{"formula": "delta-Pd2Al3", "sg": "P-3m1", "case": "(11-20) surface, 8.4 Å film", "xc": "HSE06", "calculated E_g [eV]": 0.0}
{"formula": "Ta2WVS8", "sg": "Imm2", "case": "neutral Ta vacancy (Vac_Ta), 24-atom supercell", "xc": "r2SCAN+D3(BJ)", "average nearest-neighbor outward relaxation at the defect site [Å]": 0.040, "largest host-atom relaxation distance [Å]": 0.075}
{"formula": "ZrTiAs2Se2", "sg": "Imm2", "xc": "PBEsol", "cell volume per atom [Å^3/atom]": 19}
{"formula": "ZrSnO4", "sg": "I4_1md", "xc": "PBEsol", "conduction-band effective mass [m0]": 0.35}
{"formula": "TiNb2Si6", "sg": "C222", "case": "(001) surface, 19.7 Å film", "xc": "PET-OMat-S (machine-learned potential)", "surface energy [J/m^2]": 1.9}
{"formula": "Ti3Zn2Ga", "sg": "Cmmm", "case": "(1 0 0)-oriented surface, slab thickness = 7.9 Å", "xc": "r2SCAN+SOC", "electronic DOS in a window of about ±0.2 eV centered on the Fermi energy [states/eV per atom]": 1.084}
{"formula": "SnFBr", "sg": "P2_1/m", "case": "sheet, number of layers: 3", "xc": "LDA", "remark": "doubtful: the cells may differ in a second way, such as a distortion that only some of them made, so their differences needn't come from the stated change", "ionisation energy [eV]": 5.7}
{"formula": "Ba2LuIrO6", "sg": "Fm-3m", "xc": "vdW-DF-C09", "electronic DOS in a window of about ±0.4 eV centered on the Fermi energy [states/eV per atom]": 0.528, "spin polarisation of the electronic states near the Fermi level [%]": -10.34, "largest single-site spin moment (m_max) [μ_B]": 0.611}
{"formula": "BaCa2Ti3F18", "sg": "Immm", "xc": "r2SCAN", "cell volume per atom [Å^3/atom]": 19}
{"formula": "ordered Hf0.5Zr0.5GeO4", "sg": "P-1", "xc": "SevenNet-l3i5 (machine-learned potential)", "polycrystalline shear wave velocity [km/s]": 3.870, "Debye temperature from elastic wave velocities [K]": 572.5}
{"formula": "CuBSSe", "sg": "I2_12_12_1", "case": "B-site Si (Si_B), site fraction 1/10", "xc": "TM", "remark": "doubtful: it includes the strain energy of another functional's geometry", "substitutional energy [eV]": 1.4}
{"formula": "AgNiO2", "sg": "C2/c", "case": "(0 0 1)-oriented surface, slab thickness = 9.9 Å", "xc": "r2SCAN", "surface energy [J/m^2]": 0.7}
{"formula": "Y2SnN", "sg": "R-3m", "case": "(11-20)-oriented surface, slab thickness = 7.0 Å", "xc": "LDA", "electronic DOS in a window of about ±0.2 eV centered on the Fermi energy [states/eV per atom]": 0.609}
{"formula": "RuO2", "sg": "C2/m", "case": "(1 0 0)-oriented surface, slab thickness = 13.8 Å", "xc": "HSE06", "vacuum work function [eV]": 6.0, "measured": "RuO2 (P42/mnm): work function = 5 eV (approximate, electrode)"}
{"formula": "Cu2FeSiSe4", "sg": "Fmm2", "case": "Si-site Ga (Ga_Si), site fraction 1/4", "xc": "PET-OMat-S (machine-learned potential)", "substitutional energy [eV]": -0.7}
{"formula": "BaZn2", "sg": "Imma", "case": "(1 1 0)-oriented surface, slab thickness = 10.5 Å", "xc": "PET-MAD-S 1.6 (machine-learned potential)", "surface energy [J/m^2]": 0.6}
{"formula": "YFeF6", "sg": "Fm-3m", "xc": "LDA", "largest single-site spin moment (m_max) [μ_B]": 3.914}
{"formula": "perovskite potassium vanadium trifluoride", "sg": "Pm3̄m, cubic", "case": "Rb-on-K substitution, 1 in 8", "xc": "r2SCAN", "remark": "not the ground state", "a [Å]": 4.133, "average of the 12 shortest interatomic distances from the doping site [Å]": 2.959, "change in cell volume per atom [%]": 0.443}
{"formula": "TaSiTe", "sg": "P4/nmm", "case": "Se substituting for Te, 1 in 8", "xc": "optB88-vdW", "substitutional energy [eV]": -0.7}
{"formula": "InAlAsSb", "sg": "Pm", "case": "P substituting for Sb (next to 1 Al and 3 In), 1 in 6", "xc": "HSE06", "calculated widest band gap in the vicinity of the Fermi level [eV]": 1.106, "calculated gap between the highest occupied and lowest unoccupied levels [eV]": 1.106}
{"formula": "Mo3ZrS6Te2", "sg": "Imm2", "xc": "HSE06+D3(BJ)", "calculated E_g [eV]": 0.0}
{"formula": "Al5N2PSb2", "sg": "Imm2", "xc": "SevenNet-l3i5 (machine-learned potential)", "B_0 [GPa]": 60}
{"formula": "RbCdGeAs2", "sg": "P-1", "xc": "r2SCAN", "a [Å]": 8.390, "unit cell dimension b [Å]": 8.546, "unit cell dimension c [Å]": 8.799, "measured": "a = 8.269, b = 8.452, c = 8.735 Å (single crystal, 173 K, single-crystal X-ray diffraction, on the paper's own axes)"}
{"formula": "2H-CuAlO2", "case": "Cu-site B, 1 in 8", "xc": "MACE-MPA-0 (machine-learned potential)", "substitutional energy [eV]": 2.1}
{"formula": "LuCuAs2", "sg": "P4/nmm", "xc": "vdW-DF", "calculated E_g [eV]": 0.0}
{"formula": "LaRhAl2", "sg": "Cmcm", "case": "(0 0 1)-oriented surface, slab thickness = 10.9 Å", "xc": "PBEsol", "surface energy [J/m^2]": 1.5}
{"formula": "α-TiAu", "case": "Ti-site As (As_Ti), site fraction 1/16", "xc": "PBEsol", "substitutional energy [eV]": 0.9}
{"formula": "MgZrO3", "sg": "R-3", "case": "(11-20)-oriented surface, slab thickness = 10.7 Å", "xc": "OFR2", "remark": "doubtful: it includes the strain energy of another functional's geometry", "surface energy [J/m^2]": 1.7}
{"formula": "ZrSnSe4", "case": "sheet", "xc": "HSE12s", "electronic DOS in a window of about ±0.4 eV centered on the Fermi energy [states/eV per atom]": 0.085}
{"formula": "ordered Mg0.5Zn2.5BN3", "sg": "I4/mmm", "xc": "r2SCAN", "optical reflectivity at a wavelength of 589 nm [%]": 16.32, "index of refraction at 589 nm": 2.350, "extinction coefficient k at 589 nm": 0.096, "index of refraction at 193 nm": 2.374, "extinction coefficient k at 193 nm": 1.314}
{"formula": "Ti2Ta3NbMo10", "sg": "Pmmm", "xc": "MACE-MPA-0 (machine-learned potential)", "polycrystalline shear wave velocity [km/s]": 2.688, "Debye temperature from elastic wave velocities [K]": 354.7}
{"formula": "ScFe2Al4", "sg": "I4/mmm", "xc": "PBEsol", "electronic DOS in a window of about ±0.4 eV centered on the Fermi energy [states/eV per atom]": 0.616, "spin polarisation of the electronic states near the Fermi level [%]": -4.97, "largest single-site spin moment (m_max) [μ_B]": 1.575}